cotunnite-type CaH2 [Pnma] ((010) in-plane biaxial strain of -2.4%) was studied in r2SCAN, where its mean clamped-ion dielectric constant equals 4.161 and its isotropically averaged refractive index n(λ → ∞) equals 2.040.
Within MACE-MPA-0+D3(BJ) (machine-learned potential), orthorhombic CsPbBr3 [Pnma] is found to have an average volume per atom of 37.8 Å3/atom. Experiment gives it a volume of 39.83 Å³/atom (diffraction).